AgOCN (P21/m): theory against experiment

Highest zone-center phonon (calculated without LO-TO splitting)
- calculated, DFT-LDA: 2278 cm⁻¹
- calculated, r²SCAN+rVV10: 2237 cm⁻¹
- calculated, rev-vdW-DF2: 2216 cm⁻¹
- calculated, PET-MAD-S 1.6+D3(BJ) (machine-learned potential): 2213 cm⁻¹
- calculated, r²SCAN+D3(BJ): 2245 cm⁻¹
- calculated, rVV10: 2158 cm⁻¹
- calculated, HSE06+D3: 2305 cm⁻¹
- expt.: 2152 cm⁻¹ (powder, FT-IR absorption)

Volume
- calculated, r²SCAN: 14.87 Å³/atom
- calculated, rev-vdW-DF2: 14.95 Å³/atom
- calculated, HSE06+D3(BJ): 14.98 Å³/atom
- calculated, HSE06+D3: 15.97 Å³/atom
- calculated, DFT-LDA: 13.3 Å³/atom
- calculated, optB86b-vdW: 14.99 Å³/atom
- calculated, r²SCAN+D3(BJ): 14.19 Å³/atom
- calculated, vdW-DF: 17.22 Å³/atom
- calculated, PBEsol+D3(BJ): 12.94 Å³/atom
- calculated, rVV10: 15.05 Å³/atom
- calculated, r²SCAN+rVV10: 14 Å³/atom
- calculated, r²SCAN+D3(BJ)-ATM: 14.35 Å³/atom
- calculated, PET-MAD-S 1.6+D3(BJ) (machine-learned potential): 14.05 Å³/atom
- calculated, SevenNet-l3i5+D3(BJ) (machine-learned potential): 14.35 Å³/atom
- expt.: 14.89 Å³/atom (diffraction)

Density
- calculated, optB86b-vdW: 4.15 g/cm³
- calculated, r²SCAN+D4: 4.37 g/cm³
- calculated, rVV10: 4.135 g/cm³
- calculated, rev-vdW-DF2: 4.07 g/cm³
- calculated, r²SCAN: 4.19 g/cm³
- calculated, r²SCAN+rVV10: 4.44 g/cm³
- calculated, r²SCAN+D3(BJ): 4.385 g/cm³
- expt.: 4 g/cm³ (cyanate)
- expt.: 4.09 g/cm³ (cyanate)